DFT results

Sc3SiTe2 [No. 164] by r2SCAN → shear modulus 43 GPa, Young's modulus 106 GPa
CsCaInS3 [Pnma] by vdW-DF3-opt2 → density 3.74 g/cm³, energy above competing phases 54 meV/atom
Ni2Ge3O8 [No. 166], temperature: 300, mass of: Ni, mass: 24.3 by Boltzmann equation in r2SCAN+U, with Ni's mass set to 24.3 (remark: without scattering by spins) → lattice thermal conductivity along b at 300 K by the Boltzmann equation in r2SCAN+U, with one element's mass changed 20.07 W/(m K), lattice thermal conductivity along c at 300 K by the Boltzmann equation in r2SCAN+U, with one element's mass changed 8.15 W/(m K)
CsGd2AgS4 [Cmcm] by r2SCAN+rVV10 → largest atomic moment 6.96 μB, magnetisation 0.00 T, lead of parallel spins over the best other order -3 meV per magnetic atom
NaGaAlSnAs3 [No. 160] by r2SCAN → net magnetic moment 0.00 μB/atom
BaSbF5 [No. 129] by r2SCAN+rVV10 → volume 16.1 Å³/atom; vs measured: BaSbF5 (Pbcm): volume 17.44 Å³/atom (diffraction)
(10-10) indium nitride surface [No. 186] by r2SCAN → work function 4.39 eV
Cs4NiPdSbP3 [Amm2], temperature: 300 by r2SCAN → lattice thermal conductivity along c at 300 K by the Boltzmann equation in r2SCAN 0.19 W/(m K)
SrOs2Si2 [No. 139], start: r²SCAN by G₀W₀@r2SCAN → quasiparticle weight Z at the Fermi level by G0W0 from r2SCAN 0.69, narrowing of the bands at the Fermi level by G0W0 from r2SCAN 6 %, occupied bandwidth by G0W0 from r2SCAN 6.23 eV
Ti3InN [Pm-3m] by r2SCAN → bulk modulus 154 GPa
AlGe2P [No. 160] by r2SCAN → shear modulus 53 GPa, Young's modulus 130 GPa
CaPr2Ni2 [No. 187] by r2SCAN → volume 29.2 Å³/atom
Ga2As2HBr [No. 160] by HSE06+D3 → volume 21.8 Å³/atom
Hf4C3F2 [No. 164] by r2SCAN → theoretical band gap 0.00 eV
LiYMgWN4 [No. 33] by r2SCAN → largest coupling of a longitudinal thickness vibration 39.7 %, largest longitudinal piezoelectric strain coefficient 204.3 pC/N, largest longitudinal piezoelectric stress coefficient 2.27 C/m², largest transverse coefficient e31,f of a clamped film 3.74 C/m², largest longitudinal piezoelectric voltage coefficient 331.3 mV m/N, largest harvesting figure e31,f²/ε 56.8 GPa
CsSbO(OH)4 [No. 2] by r2SCAN → density-of-states mass of the electrons 0.50 mₑ, density-of-states mass of the holes 15.91 mₑ, electrons' least distance to the next band, among the states near their edge 2.11 eV, electron mass in the lightest direction 0.45 mₑ, electron mass in the heaviest direction 0.57 mₑ, distance from the electrons' edge to the other spin's 0.00 eV
Ge3Ir2Te3 [R-3] by r2SCAN+rVV10 → density 9.04 g/cm³, energy above competing phases 36 meV/atom, cohesive energy 4.72 eV/atom
hafnium digermanide [No. 70] by r2SCAN → phonon-limited resistivity at 300 K along the best direction in r2SCAN 13.04 μΩ cm, ratio of the highest to the lowest resistivity by direction in r2SCAN 1.19, phonon-limited resistivity at 77 K by Ziman's formula in r2SCAN 2.33 μΩ cm, rise of the phonon-limited resistivity with temperature at 300 K in r2SCAN 0.358 % per K, Drude lifetime of the electrons at 300 K 9.6 fs, plasma energy in r2SCAN 5.98 eV
MgCd4Se5 [No. 82] by r2SCAN+rVV10 → net magnetic moment 0.00 μB/atom
carbon disulfide [No. 122] by HSE06 → volume 15.5 Å³/atom
PdPtF6 [No. 148] by HSE06 → theoretical least direct gap 3.53 eV
Sc2NSe [P63/mmc] by r2SCAN → density 4.94 g/cm³, energy above competing phases 82 meV/atom, cohesive energy 5.76 eV/atom, states at Fermi level 0.47 per eV per atom
B22P3S4 [No. 166] by HSE06 → theoretical band gap 3.84 eV
WP6F18 [No. 148] by r2SCAN+rVV10 → volume 14.3 Å³/atom
Li16Cu32GaGe3Si12 [No. 229], wavelength: 633, thickness: 10 by PBEsol → contrast of the reflectance between polarisations at 633 nm 0 points, redness a* less yellowness b* 32
(10-11) MgFeScO4 surface [No. 160] by r2SCAN+U → surface energy 1.21 J/m2
V2BrClF4 [No. 10] by Boltzmann equation in r2SCAN+U+rVV10 (remark: without scattering by spins) → lattice thermal conductivity in its worst direction at 300 K by the Boltzmann equation in r2SCAN+U 2.18 W/(m K), ratio of the lattice thermal conductivity in r2SCAN+U with dispersion forces at 300 K in the best direction to that in the worst 2.2, mean lattice thermal conductivity at 300 K by the Boltzmann equation in r2SCAN+U 3.16 W/(m K)
BeCrP2O7 [No. 4], temperature: 600 by HSE06 (remark: without scattering by spins) → lattice thermal conductivity in its best direction at 600 K by the Boltzmann equation in HSE06 2.66 W/(m K), mean lattice thermal conductivity with one isotope of each element at 600 K by the Boltzmann equation in HSE06 2.27 W/(m K), lattice thermal conductivity along a at 600 K by the Boltzmann equation in HSE06 2.49 W/(m K), lattice thermal conductivity along b at 600 K by the Boltzmann equation in HSE06 2.26 W/(m K), lattice thermal conductivity along c at 600 K by the Boltzmann equation in HSE06 2.19 W/(m K)
TlMn3AuTe4 [No. 46] by r2SCAN+rVV10 → density 6.51 g/cm³, energy above competing phases 34 meV/atom, cohesive energy 3.37 eV/atom
CsPt2As3 [No. 166] by r2SCAN → density 6.72 g/cm³, energy above competing phases 237 meV/atom, cohesive energy 3.83 eV/atom, states at Fermi level 0.13 per eV per atom
(100) Ca2TaSi6N11 surface [No. 100] by r2SCAN → surface energy 1.93 J/m2
CuSbI [R-3m] by r2SCAN+rVV10 → formation energy -0.09 eV/atom